K₂CuGaH₆ [Fm-3m], P = 3 GPa / revPBE / density of states within about 0.2 eV of the Fermi energy: 0.116 states/eV per atom
TaCrAlC [P-3m1] / LDA / density of states within about 0.2 eV of the Fermi energy: 0.475 states/eV per atom
TiNi austenite / GGA-PBE / density of states within about 0.2 eV of the Fermi energy: 1.404 states/eV per atom / ⟨vF⟩: 3.358 10⁵ m/s
Cu₃CTe [Pmmm], with the lattice vectors of Cu₃CSe / GGA-PBE / density of states within about 0.2 eV of the Fermi energy: 0.584 states/eV per atom
MnPtGeSi [P2₁] / r²SCAN / density of states within about 0.2 eV of the Fermi energy: 0.420 states/eV per atom / spin polarization near EF: -23.92 % / largest local spin magnetic moment μ_spin: 2.605 μB
IrRu3 [Pm-3m] / GGA-PBEsol / density of states within about 0.2 eV of the Fermi energy: 0.914 states/eV per atom / ⟨vF⟩: 6.676 10⁵ m/s
Pt₃Hg₃Ga₂ [Pm] / SCAN / density of states within about 0.2 eV of the Fermi energy: 0.359 states/eV per atom
In5NAs4 [R3m] / SCAN / density of states within about 0.2 eV of the Fermi energy: 0.075 states/eV per atom
MnFeCoSn [F-43m], with the lattice vectors of MnFeCoGa / GGA-PBEsol / density of states within about 0.2 eV of the Fermi energy: 0.630 states/eV per atom / ⟨vF⟩: 1.785 10⁵ m/s / spin polarization near EF: 86.37 % / largest local spin magnetic moment μ_spin: 2.518 μB
CoNi2Si6 [I4/mmm], +6.75% shear strain between [001] and [100] / GGA-PBE / density of states within about 0.2 eV of the Fermi energy: 0.188 states/eV per atom / strain energy per atom: 18.72 meV/atom / shearing stress (τ): 6.682 GPa
ordered Sn₀.₂₅Si₀.₇₅ [P3m1], with the lattice vectors of GeSi₃ / r²SCAN / density of states within about 0.2 eV of the Fermi energy: 0.083 states/eV per atom / arithmetic mean of the Voigt and Reuss shear moduli: 48.21 GPa / polycrystalline Young's modulus (Hill): 128.3 GPa / C11: 193.6 GPa / C12: 102.2 GPa / C13: 72.95 GPa
HfP [Fm-3m] / GGA-PBE / density of states within about 0.2 eV of the Fermi energy: 0.421 states/eV per atom / ⟨vF⟩: 8.728 10⁵ m/s / arithmetic mean of the Voigt and Reuss shear moduli: 79.94 GPa / polycrystalline Young's modulus (Hill): 203.1 GPa / C11: 365.4 GPa / C12: 38.38 GPa
MnGaSe₂Br [P2/m] / GGA-PBEsol (remark: not the ground state) / density of states within about 0.2 eV of the Fermi energy: 0.234 states/eV per atom / spin polarization near EF: 20.45 % / largest local spin magnetic moment μ_spin: 4.087 μB
Pb2RuSnO6 [P4/mmm] / GGA-PBE / density of states within about 0.2 eV of the Fermi energy: 0.341 states/eV per atom / spin polarization near EF: -7.86 %
Pb₂HfNbO₆ [P4/mmm] / GGA-PBE / density of states within about 0.2 eV of the Fermi energy: 0.442 states/eV per atom
cubic Mn₃Ga [Fm-3m], uniaxial strain ε = +3% along [110] / GGA-PBE / density of states within about 0.2 eV of the Fermi energy: 0.834 states/eV per atom / ⟨vF⟩: 1.773 10⁵ m/s / largest local spin magnetic moment μ_spin: 2.727 μB; vs lab value: unstrained Mn3Ga (I4/mmm): ordered moment = 2 μB (powder, for Mn, neutron diffraction)